r²SCAN predicts that Lu7Y2Pd6Cu (space group P4mm) has a calculated E_g of 0.00 eV.
r²SCAN predicts that TlLaTeO6 (space group P312) has a calculated E_g of 2.69 eV.
r²SCAN predicts that MgPtSn (space group F-43m) has a calculated E_g of 0.00 eV.
HSE06 predicts that CsNa(IO3)2 (space group R3) has a calculated E_g of 4.66 eV.
r²SCAN predicts that Hf3Zr3OsBi2 (space group P-62m) has a calculated E_g of 0.00 eV.
In experiments on WO3 (phase not stated), the band gap is 2.7 eV (indirect, approximate). HSE06 gives WO3 (space group R3c) a calculated E_g of 3.45 eV.
Experimentally, BiSCl (Pnma) has a band gap of 1.89 eV (experimental value quoted from Springer Materials). r²SCAN+D4 gives demicheleite-(Cl) (bismuth sulfochloride) a calculated E_g of 2.19 eV.
HSE06 predicts that Ba2CaTi3O9 (space group Pmm2) has a calculated E_g of 3.47 eV.
HSE06 gives Tl2Ga2Sb2O7 (space group P-3m1) a calculated E_g of 3.92 eV.
r²SCAN+rVV10 predicts that TlFe3Te3 (space group P63/m) (no spin) has a calculated E_g of 0.00 eV.
HSE06 gives P5S (space group Imm2) a calculated E_g of 2.17 eV.
As measured, Mg2Si (cubic, Fm-3m) has a band gap of 0.77 eV. r²SCAN predicts that magnesium silicide (Mg2Si) (space group Pnma) has a calculated E_g of 0.00 eV.
PBEsol predicts that BiAlO3 (space group P4mm) has a calculated E_g of 1.84 eV.
HSE06 predicts that InGa2AsP2 (space group Cm) has a calculated E_g of 1.76 eV.
r²SCAN+rVV10 predicts that TlTaBr5Cl3 (space group P-1) has a calculated E_g of 1.92 eV.
Experiment gives BaLa2ZnO5 (I4/mcm) an optical gap of 4.7 eV (roughly, from a Tauc plot for an indirect gap, at an unstated temperature, by diffuse reflectance, on a powder). DD-r²SCANH with spin-orbit coupling gives BaLa2ZnO5 (space group I4/mcm) a calculated E_g of 5.46 eV.
HSE06 predicts that potassium nitrite (KNO2) (space group Cm) has a calculated E_g of 4.54 eV.
r²SCAN gives YAgSe2 (space group P212121) a calculated E_g of 1.57 eV.
DD-r²SCANH with spin-orbit coupling gives cesium dichlorobromide (CsBrCl2) (space group Pnma) a calculated E_g of 5.35 eV.
When NbON (P21/c) is measured, the optical gap is 2.1 eV (at an unstated temperature, on a film). DD-r²SCANH with spin-orbit coupling gives NbON (space group C2/m) a calculated E_g of 2.80 eV.
HSE06 predicts that NaNdTi2O6 (space group Pmc21) (remark: 4f levels left out) has a calculated E_g of 4.21 eV.
HSE06 predicts that ThTiO4 (space group I41/a) has a calculated E_g of 5.45 eV.
PBE predicts that Ba2PdCd (space group Amm2) has a calculated E_g of 0.00 eV.
HSE06 predicts that thallium bismuth selenide (TlBiSe2) (space group P3m1) has a calculated E_g of 0.56 eV.
r²SCAN+rVV10 gives antiperovskite Nd3AlN (remark: 4f levels left out) a calculated E_g of 0.00 eV.
HSE06+D3 gives PdIBr (space group Pmn21) a calculated E_g of 1.72 eV.
HSE06 gives NaYSe2 (space group R-3m) a calculated E_g of 2.68 eV.
HSE06 predicts that Cs2LiAlCl6 (space group Fm-3m) has a calculated E_g of 5.35 eV.
r²SCAN predicts that Zn2BrF3 (space group P21) has a calculated E_g of 3.57 eV.
PBEsol predicts that LiCoF4 (space group Cmmm) has a calculated E_g of 0.59 eV.
G0W0 with spin-orbit coupling predicts that lead tellurite (PbTeO3) (space group P21/m) has a calculated E_g of 3.40 eV.
HSE06 predicts that Ba2SiSe3F2 (space group Pnma) has a calculated E_g of 3.54 eV.